First-principles data

r2SCAN+D3(BJ) predicts that CsRbAsBr5 in Imm2 has a volume of 37.3 Å³ per atom. r2SCAN+D3(BJ) gives Cu2SnBr6 in R-3 a calculated energy gap of 0.44 eV. r2SCAN meta-GGA predicts that K2BaTa2O7 in I4/mmm (in the unit cell of K2SrTa2O7) has a lowest zone-centre optic mode frequency (negative when imaginary) of 72.99 cm⁻¹, an average electronic part of the relative permittivity of 3.962, a polarization-averaged long-wavelength refractive index of 1.990 and a ne − no of -0.127. r2SCAN meta-GGA predicts that SrMg2H6 in P-31m (-2.25% equibiaxial strain in (11-20)) has a lowest zone-centre optic mode frequency (negative when imaginary) of 77.78 cm⁻¹. As measured, CuAl (C2/m) has a volume of 14.03 Å³/atom (diffraction). r2SCAN meta-GGA predicts that CuAl in P6/mmm has a volume of 14.9 Å³ per atom. When Se (P3121) is measured, the band gap is 1.8 eV (hexagonal selenium, quoted experimental value). PBEsol+D3(BJ) predicts that gray selenium (remark: doubtful: it relaxed to a cell whose proportions differ from the given one's by over 8%) has a calculated energy gap of 0.13 eV. HSE06 hybrid DFT predicts that InGa3P2Sb2 in P-4m2 (-3% biaxial strain in the (001) plane) has a lowest zone-centre optic mode frequency (negative when imaginary) of 50.49 cm⁻¹. r2SCAN meta-GGA gives In2BAl2N5 in R3m (remark: without LO-TO splitting) a highest phonon wavenumber at q = 0 (without LO–TO splitting) of 1131 cm⁻¹.